crystal  symmetry  system  measured  theory  remark  volume [Å³/atom]
CoF₆K₂Ni  P4/mmm  biaxially strained by +0.5% in the (001) plane  -  PBEsol  doubtful: the run may have ended in a false, metastable or unconverged electronic or spin state  13.0
Sr2RhO4  I4/mmm  at 15 GPa  -  PET-OMat-S (machine-learned potential)  -  12.7
HfTiO4  I-4m2  -  -  PBE  -  12.9
CdZn5O6  Pmm2  +1.6% biaxial strain in the (001) plane  -  PBE  -  13.1
Se  C2/m  pressure: 6 GPa  Se (P21/c) at ambient pressure: volume = 30.28 Å³/atom (diffraction)  MACE-MPA-0 (machine-learned potential)  doubtful: it relaxed to a cell whose proportions differ from the given one's by over 8%  21.6
Sc5YN6  C2/m  +3% uniaxial strain along [100]  -  PET-OMat-S (machine-learned potential)  -  12.3
MoNbSe₄  P-6m2  biaxially strained by -1.2% in the (0001) plane  -  rev-vdW-DF2  -  20.8
YCu4Al8  I4/mmm  +3% uniaxial strain along [110]  -  PBE  -  15.7
AsIn₄P₃  Cm  biaxially strained by +0.5% in the (010) plane  -  PET-OMAD-S (machine-learned potential)  -  26.2
BKS₂  Cm  pressure: 5 GPa  BKS2 (R-3c) at ambient pressure: volume = 24.41 Å³/atom (diffraction)  PBEsol  -  18.9
Sb  P63/mmc  -  volume = 25.11 Å³/atom (diffraction)  LDA  -  29.0
Be2RuPt  P4/mmm  at 2 GPa  -  PBE  -  10.9
SSeZn₂  Cm  -  -  PET-OMat-S+D3(BJ) (machine-learned potential)  -  21.0
BGaP₂  P3m1  biaxially strained by +1% in the (0001) plane  -  PBEsol  -  15.8
N₃RuTaZr  P-6  -  -  PET-OMat-S (machine-learned potential)  -  11.7
HfSe₄Zr  P2₁/c  -  -  PBEsol  -  24.4
calcite-type CO₃Zn  -  -  volume = 9.39 Å³/atom (diffraction)  PBE  -  9.8
GaAl3N4  Pm  -  -  PBEsol  -  10.7
KO₃Ta  Pm-3m  -  volume = 12.69 Å³/atom (298 K, diffraction)  PBEsol  -  12.7
HgNb  Pmma  -  -  PBEsol  -  18.4
Ba₂GeMoO₆  P4/mmm  -  -  PBE  -  13.4
PdSi₂Ti  Pmc2₁  biaxially strained by -2% in the (010) plane  -  PBE  -  14.7
Mg2CdZnO4  Pm  -  -  MACE-MPA-0 (machine-learned potential)  -  13.3
Cd₄S₅SeZn₂  P3m1  -  -  PBEsol  -  23.3
cubic diamond (C)  -  biaxially strained by +3% in the (001) plane  unstrained C (Fd-3m): volume = 5.67 Å³/atom (323 K, diffraction)  r²SCAN+D3(BJ)-ATM  -  5.9
CN₂Ta₆  C2/m  biaxially strained by +2.4% in the (001) plane  -  PET-OMat-S (machine-learned potential)  -  13.9
Ga3AlO6  Cm  +1.5% biaxial strain in the (001) plane  -  PET-OMat-S (machine-learned potential)  -  10.8
Ga₂NP  P-6m2  -  -  LDA  -  16.5
SbSe₃  P4/mmm  -  -  PBE  -  25.6
Co₂MoTi₃  Fmm2  -  -  EAM (force field)  doubtful: it relaxed to a cell whose proportions differ from the given one's by over 8%  15.2
2H-CSi  -  pressure: 10 GPa  CSi (P63mc) at ambient pressure: volume = 10.34 Å³/atom (diffraction)  WC  -  10.1
GeO₄Sn  Cmmm  uniaxially strained by -0.75% along [010]  -  PET-MAD-S 1.6 (machine-learned potential)  -  10.6